Calculations on La4AsTe3 [#65] with PET-OMAD-S (machine-learned potential) (remark: without LO-TO splitting) yield a highest zone-center phonon frequency of 156 cm⁻¹.

Calculations on VRu2Si [Fm-3m] (at 5 GPa) with DFT (LDA) (remark: not the ground state; without LO-TO splitting) yield a highest zone-center phonon frequency of 321 cm⁻¹.

Calculations on Mo2Sn3Ge [Fmm2] (on the lattice of Mo2Sn3Pb) with PET-OMat-S (machine-learned potential) (remark: without LO-TO splitting) yield a highest zone-center phonon frequency of 212 cm⁻¹.

With DFT-r2SCAN, we obtain for Mo2Ru3Ni [#156] (+2.25% [11-20]/[1-100] shear strain) (remark: without LO-TO splitting) a highest zone-center phonon frequency of 250 cm⁻¹.

Calculations on CaCdAl8O14 [#5] (uniaxially strained by +1.5% along [010]) with DFT-PBEsol (remark: without LO-TO splitting) yield a highest zone-center phonon frequency of 895 cm⁻¹.

With DFT-r2SCAN, we obtain for Sr2ScAuO6 [Fm-3m] (on the lattice of Ba2ScAuO6) (remark: without LO-TO splitting) a highest zone-center phonon frequency of 723 cm⁻¹.

With DFT-HSE06, we obtain for Pb2CdSnSe4 [R3m] (-0.8% uniaxial strain along [0001]) (remark: without LO-TO splitting) a highest zone-center phonon frequency of 161 cm⁻¹.

Calculations on KCuC2 [#123] with DFT-PBEsol (remark: without LO-TO splitting) yield a highest zone-center phonon frequency of 1960 cm⁻¹. In experiments on KCuC2 (P42/mmc), the highest zone-centre phonon is 1959 cm⁻¹ (powder, Raman).

With DFT-r2SCAN, we obtain for GaIn4As3Sb2 [R3m] (remark: without LO-TO splitting) a highest zone-center phonon frequency of 246 cm⁻¹.

With DFT-r2SCAN, we obtain for SrCd2F6 [#162] (remark: without LO-TO splitting) a highest zone-center phonon frequency of 412 cm⁻¹.

With DFT-r2SCAN, we obtain for Sr2MgPbTe4 [#10] (remark: without LO-TO splitting) a highest zone-center phonon frequency of 175 cm⁻¹.

Calculations on TiPtSe3Te [P3m1] with HSE06+D3(BJ) (remark: without LO-TO splitting) yield a highest zone-center phonon frequency of 312 cm⁻¹.

With rVV10, we obtain for Ge2Sn2S3Te [#38] (remark: without LO-TO splitting) a highest zone-center phonon frequency of 278 cm⁻¹.

Calculations on NaFePb2O6 [#146] with DFT-r2SCAN (remark: without LO-TO splitting) yield a highest zone-center phonon frequency of 610 cm⁻¹.

Calculations on Cd2SnPbAs4 [I-42m] with DFT-PBEsol (remark: without LO-TO splitting) yield a highest zone-center phonon frequency of 216 cm⁻¹.

With WC, we obtain for Sr2SiO4 [#139] (remark: without LO-TO splitting) a highest zone-center phonon frequency of 611 cm⁻¹.

Calculations on InGaSe2 [#156] (pressurized to 0.5 GPa) with HSE06+D3 (remark: without LO-TO splitting) yield a highest zone-center phonon frequency of 275 cm⁻¹.

Calculations on Rh2IrSb [#139] (with the lattice vectors of Rh2CoSb) with SevenNet-l3i5 (machine-learned potential) (remark: without LO-TO splitting) yield a highest zone-center phonon frequency of 174 cm⁻¹.

With DFT-r2SCAN, we obtain for Rb2GeClBr3 [#71] (remark: without LO-TO splitting) a highest zone-center phonon frequency of 125 cm⁻¹.

With HISS, we obtain for KLiMg3O4 [#8] (remark: without LO-TO splitting) a highest zone-center phonon frequency of 677 cm⁻¹.

Calculations on Ni3AuSn2 [#164] with DFT-HSE06 (remark: without LO-TO splitting) yield a highest zone-center phonon frequency of 214 cm⁻¹.

Calculations on Ga4P2AsSb [#115] with DFT-PBEsol (remark: without LO-TO splitting) yield a highest zone-center phonon frequency of 351 cm⁻¹.

Calculations on Al2STe2 [#44] with DFT-r2SCAN (remark: without LO-TO splitting) yield a highest zone-center phonon frequency of 473 cm⁻¹.

With DFT-r2SCAN, we obtain for kesterite Cu2CdGeS4 (remark: without LO-TO splitting) a highest zone-center phonon frequency of 353 cm⁻¹. In the lab, Cu2CdGeS4 (Pmn21) shows a highest zone-centre phonon of 388 cm⁻¹ (powder, 295 K, micro-Raman).